Computed values

r2SCAN predicts that CaRh$_{2}$As$_{2}$ (I4/mmm, tetragonal) has an imaginary part of the interband dielectric function at 0.5 eV of 71, an imaginary part of the interband dielectric function at 0.75 eV of 42, an imaginary part of the interband dielectric function at 1 eV of 28, an imaginary part of the interband dielectric function at 1.25 eV of 17, an imaginary part of the interband dielectric function at 1.5 eV of 14 and an imaginary part of the interband dielectric function at 2 eV of 16.

r2SCAN gives Zr$_{3}$CuAu$_{2}$Al$_{3}$ (P$\bar{6}$2m, hexagonal) an atomic volume of 17.9 Å^3/atom.

In the lab, KV10S16 (P2) shows a volume of 17.41 Å³/atom (diffraction). r2SCAN predicts that KV10S16 (P2/c) has an atomic volume of 18.8 Å^3/atom.

r2SCAN gives LaCu$_{2}$AsN (Cmcm, orthorhombic) a DOS(E$_{F}$) of 0.31 per eV per atom.

r2SCAN+U predicts that FePO$_{4}$·H$_{2}$O (C2/c, monoclinic) has a main component V$_{zz}$ of the EFG tensor at P of -0.99 ×10²¹ V/m² and an EFG asymmetry parameter η at the P site of 0.69.

r2SCAN gives SrPdIn$_{2}$Ge (I4mm, tetragonal) an average Sr Bader charge of 1.41 e, an average Pd Bader charge of -0.97 e, an average In Bader charge of 0.20 e and an average Ge Bader charge of -0.84 e.

r2SCAN+rVV10 gives RuOCl2 (Immm) an average Ru Bader charge of 1.61 e, an average O Bader charge of -0.84 e and an average Cl Bader charge of -0.38 e.

r2SCAN predicts that LaAuGe$_{3}$ (I4mm, tetragonal) has a shortest Au–Ge bond length of 2.53 Å, a Ge–Ge nearest-neighbor distance of 2.61 Å and a shortest La–Ge bond length of 3.35 Å.

r2SCAN+rVV10 gives C$_{20}$H$_{28}$N$_{8}$Na$_{2}$NiO$_{6}$ (P$\bar{1}$, triclinic) a N 2p orbital occupancy per atom of 3.3, a mean energy of the filled nitrogen 2p states measured from the valence band edge of -4.17 eV, a H 1s orbital occupancy per atom of 0.6 and a mean energy of the filled hydrogen 1s states measured from the valence band edge of -5.86 eV.

HSE06 gives RbRu(NH$_{3}$)$_{6}$(ClO$_{4}$)$_{2}$Cl$_{2}$ (R$\bar{3}$, rhombohedral) a max. abs. magnetic moment per Ru atom (within atomic spheres) of 0.72 μB.

r2SCAN gives Zr$_{6}$CoPd$_{2}$ (P$\bar{6}$2m, hexagonal) a bare intraband plasma frequency ħω_p of 2.92 eV, a smallest principal value of unscreened ħω_p of 2.13 eV, a lowest plasmon excitation energy of 12.29 eV, a −ε′/ε″ (633 nm) of 0.25, a solar absorptance of an opaque sample of 36 % and a T$_{vis}$ of a 10 nm film of 21 %.

r2SCAN predicts that AgCuSe (Pnma, orthorhombic) has an average Bader volume of Ag of 19.4 Å³, an average Bader volume of Cu of 14.2 Å³ and an average Bader volume of Se of 24.1 Å³.

r2SCAN predicts that NiSnAs (P2$_{1}$/c, monoclinic) has an imaginary part of the interband dielectric function at 0.5 eV of 32, an imaginary part of the interband dielectric function at 0.75 eV of 39, an imaginary part of the interband dielectric function at 1 eV of 32, an imaginary part of the interband dielectric function at 1.25 eV of 34, an imaginary part of the interband dielectric function at 1.5 eV of 38 and an imaginary part of the interband dielectric function at 2 eV of 34.

r2SCAN+rVV10 gives C22H18O6 (C2) an electron effective mass for density of states calculations of 11 m_e, an effective density of states for electrons at room temperature of 9.5e+20 per cm³, an energy difference between the first and second conduction bands of 0.25 eV, a m$_{h}$* of 7.0 m_e, a hole density-of-states effective mass of 5.6 m_e and an effective density of states in the valence band at room temperature of 3.3e+20 per cm³.

r2SCAN predicts that Mg$_{2}$Au$_{4}$AlSn (R$\bar{3}$m, rhombohedral) has a real part of the relative permittivity at 633 nm of -26 and an absorptive part ε$_{2}$ of the complex permittivity for 633 nm light of 23.

r2SCAN + spin-orbit coupling gives Cs$_{3}$K$_{2}$AgBi$_{2}$ (R$\bar{3}$m, rhombohedral) a bandgap (r2SCAN, SOC included) of 0.66 eV.

r2SCAN predicts that Na2Mg3H8 (C2/m) has an effective mass of electrons of 0.56 m_e.

r2SCAN+U shifted to the HSE06 gap gives RbSrCrF$_{6}$ (Imma, orthorhombic) a n$_{∞}$ of 1.46, an ion-clamped dielectric constant of 2.13, a real part of the complex refractive index at 589 nm of 1.47, an optical birefringence (λ → ∞) of 0.028, a birefringence Δn at 589 nm of 0.028 and an Abbe number V$_{d}$ of 78.

r2SCAN predicts that PdNb$_{4}$Se$_{8}$ (P6$_{3}$/mmc, hexagonal) has an average interband ε₂ between 800 and 2500 nm of 15.

r2SCAN+rVV10 predicts that C$_{11}$H$_{17}$NO$_{6}$ (P2$_{1}$, monoclinic) has an average C Bader charge of 0.65 e, an average H Bader charge of 0.06 e, an average O Bader charge of -1.16 e and an average N Bader charge of -1.21 e.

r2SCAN gives TiAuGa (Immm, orthorhombic) a plasma energy ħω_p of 2.71 eV, an rms band velocity at the Fermi level of 3.30 ×10⁵ m/s, a ρ$_{0λ}$ product of 24.8 ×10⁻¹⁶ Ω m², a lowest Drude plasma frequency of 1.99 eV, a maximum plasma frequency of 3.58 eV and a product of resistivity and electron mean free path along the most favourable axis of 15.4 ×10⁻¹⁶ Ω m².

r2SCAN gives MgNi2Ga (P4/mmm) a Ni 3d PDOS at E$_{F}$ (states/eV/Ni atom) of 0.67, a Ga 4s PDOS at E$_{F}$ (states/eV/Ga atom) of 0.056 and a Ga 4p PDOS at E$_{F}$ (states/eV/Ga atom) of 0.29.

r2SCAN predicts that InAl$_{2}$CrSe$_{6}$ (C2/c, monoclinic) has a splitting between the top valence band and the next same-spin band of 0.00 eV.

r2SCAN+rVV10 gives Sr$_{3}$SiH$_{2}$ (Cmcm, orthorhombic) an electron effective mass along c of 0.13 m_e, an electron effective mass along [100] of 0.62 m_e and a conduction-band effective mass along b of 0.66 m_e.

r2SCAN + spin-orbit coupling gives CsLuP$_{2}$Se$_{7}$ (C2, monoclinic) a bandgap (r2SCAN, SOC included) of 1.62 eV.

r2SCAN predicts that CaPd$_{4}$In$_{2}$Sn (R$\bar{3}$m, rhombohedral) (remark: metallic, and in good metals electrons carry most of the heat) has a Pugh's ratio B/G of 3.84, a speed of sound (longitudinal) of 3.88 km/s, a S-wave velocity V$_{S}$ of 1.71 km/s, a mean sound speed of 1.93 km/s, a Debye characteristic temperature of 217 K and a κ$_{min}$ of 0.58 W/m-K.

r2SCAN shifted to the HSE06 gap gives Cu$_{3}$(OH)$_{2}$F$_{4}$ (P2$_{1}$/c, monoclinic) a direct optical absorption onset E$_{onset}$ at 1 μm⁻¹ of 4.77 eV, a calculated absorption threshold measured from the band-gap energy of 0.22 eV, a direct optical absorption onset E$_{onset}$ at 10 μm⁻¹ of 4.87 eV, an α$_{dir}$(589 nm) of 0.00 per μm and an ideal solar cell efficiency η (thickness L = 0.5 μm, direct absorption) of 0.0 %.

r2SCAN predicts that Y$_{4}$RuIr (C2/c, monoclinic) has a stiffness coefficient c$_{44}$ of 20.8 GPa, a stiffness coefficient c$_{55}$ of 31.0 GPa, a stiffness coefficient c$_{66}$ of 10.7 GPa, a stiffness coefficient c$_{15}$ of 5.0 GPa, a stiffness coefficient c$_{25}$ of 10.3 GPa and a stiffness coefficient c$_{35}$ of 0.9 GPa.

r2SCAN gives Eu$_{3}$TcO$_{6}$ (R$\bar{3}$, rhombohedral) an atomic volume of 14.9 Å^3/atom.

r2SCAN+rVV10 gives FrCu2ICl2 (P21/m) a main component V$_{zz}$ of the EFG tensor at I of 21.8 ×10²¹ V/m², an EFG asymmetry parameter η at the I site of 0.83, a magnitude of the I quadrupole coupling constant of 363 MHz and a max. NQR freq. (I) of 98.7 MHz.

r2SCAN gives SrRh$_{2}$GeP (I4mm, tetragonal) a main component V$_{zz}$ of the EFG tensor at Sr of -3.17 ×10²¹ V/m², an EFG asymmetry parameter η at the Sr site of 0.00, a magnitude of the Sr quadrupole coupling constant of 23.4 MHz, a max. NQR freq. (Sr) of 3.90 MHz, a main component V$_{zz}$ of the EFG tensor at Rh of -0.90 ×10²¹ V/m² and an EFG asymmetry parameter η at the Rh site of 0.71.

r2SCAN predicts that SrPd$_{2}$PtAs (P4/nmm, tetragonal) has a ρλ along the worst axis of 24.8 ×10⁻¹⁶ Ω m².